crystal & space group & case & measured & functional & remark & result \\
\hline
PbSnOF2 & Pmmn & - & - & SevenNet-0 (machine-learned potential) & - & V/N 19.2 A^3/atom \\
Cd1 Mg1 S1 Se1 & P3m1 & +3.6% uniaxial strain along [11-20], other dimensions held & - & PBE0@PBE & - & calculated min. direct gap 3.181 eV \\
S3 Se1 Sn2 & Cm & Cm order & - & PBE+D3(BJ) & - & calculated band gap 0.97 eV \\
Ga1 O3 Sc1 & Cm & +5.4% shear strain between [001] and [010] & - & DFT-PBEsol & - & elastic strain energy 6.012 meV atom⁻¹; σ$_{shear}$ 3.127 GPa \\
N7 Nb4 Ta3 & C2/m & - & - & PET-OMAD-S (machine-learned potential) & - & B$_{0}$ 299 GPa \\
rutile iridium oxide & - & -4.5% biaxial strain in the (001) plane, other dimensions held & - & PET-OMAD-S (machine-learned potential) & - & elastic strain energy 89.77 meV atom⁻¹; mean in-plane stress (negative in compression) -33.95 GPa \\
cesium iodide (CsI) & Fm$\bar{3}$m & - & a = 7.66 Å (β, rock-salt); CsI (Pm-3m): density 4.52 g/cm³ (single crystal, 293 K) & DFT-r2SCAN & - & ρ$_{calc}$ 3.648 g/cm3; ⟨d$_{NN}$⟩ 3.896 Å; lattice parameter a 7.792 Å; mean distance d$_{avg}$ of the 6 nearest atoms from the I site 3.896 Å \\
Cd2 S1 Te1 & P3m1 & -0.5% uniaxial strain along [11-20] & - & DFT-PBEsol & - & V/N 29.3 A^3/atom \\
Al1 Ga1 In2 Se6 & R3 & -0.5% uniaxial strain along [11-20] & - & DFT-PBE & - & lattice parameter a 6.753 Å; c-axis lattice parameter 18.37 Å; ρ$_{calc}$ 5.514 g/cm3; ⟨d$_{NN}$⟩ 2.607 Å; shortest In–neighbor distance in the first coordination shell 2.696 Å; longest In bond length in the first coordination shell 2.933 Å \\
Lu2 Pd2 Sn1 & P4/mbm & - & - & r2SCAN+rVV10 & - & electronic density of states near the Fermi level (within about 0.2 eV) 0.461 states/eV per atom \\
BaMnSb2 & I4/mmm & +0.5% uniaxial strain along [110] & BaMnSb2 (I4/mmm): ordered moment 3.95 μB (for Mn, at 4 K, by neutron diffraction, on a single crystal) & DFT-PBEsol & - & maximum site-projected spin moment 3.626 Bohr magnetons; elastic strain energy 0.160 meV atom⁻¹; uniaxial stress (tension positive) 0.356 GPa \\
zinc metatitanate (ZnTiO$_{3}$) & Pm$\bar{3}$m & at 3 GPa & - & MACE-MPA-0 (machine-learned potential) & - & V/N 11.2 A^3/atom \\
Co2IrAl & Immm & - & - & PET-OMat-S (machine-learned potential) & - & B$_{0}$ 190 GPa \\
Ag2 Au1 Sb1 & P$\bar{6}$m2 & - & - & DFT-PBEsol & - & lowest zone-center optical phonon frequency (negative if imaginary) 30.30 1/cm \\
In4 Pb1 Te7 & P$\bar{3}$m1 & - & - & PBE+D3 & doubtful: it includes the strain energy of another functional's geometry & E$_{form}$ -0.29 eV per atom \\
HfS2 & Pca21 & - & HfS2 (P-3m1): band gap 1.7 eV & DFT-PBE & - & calculated band gap 1.12 eV \\